crystal	space group	system	theory	V/N [Å³ per atom]	expt.
Fe3CoAl4	P4/mmm	at 2 GPa	MACE-MPA-0 (machine-learned potential)	11.5	-
C10H6N4O4	Fmmm	pressure: 1 GPa	LDA	8.5	C10H6N4O4 (Fmmm) at ambient pressure: volume 9.86 Å³/atom (293 K, diffraction)
ruthenium tetroxide (RuO4)	C2/c	pressure: 6 GPa	rev-vdW-DF2	12.3	-
CuAu3Sc4	P4/mmm	(001) in-plane biaxial strain of -0.75%	r2SCAN	18.7	-
RuPN	Cm	-	PBEsol	11.3	-
eta-manganese(II) nitride	-	NSP calculation	PBEsol	8.4	-
C10H4Br4N2	Cc	-	r²SCAN+D3(BJ)	15.2	volume 15.21 Å³/atom (110 K, diffraction)
MgO	I4/m	-	BLYP	15.1	MgO (Fm-3m): volume 9.34 Å³/atom (diffraction)